First-principles data

HSE06 run on 3R-AgInO2, +1.2% uniaxial strain along [1-100] (remark: without LO-TO splitting) finished: highest zone-center phonon = 614 cm-1 [experiment: unstrained AgInO2 (3-layer polytype, R-3m): highest zone-centre phonon = 614 cm⁻¹ (powder, Raman)]
SevenNet-l3i5 (machine-learned potential) run on tin zinc oxide (Sn2ZnO3) (P21/m) finished: lowest optical phonon at the zone centre (negative if imaginary) = -41.24 cm⁻¹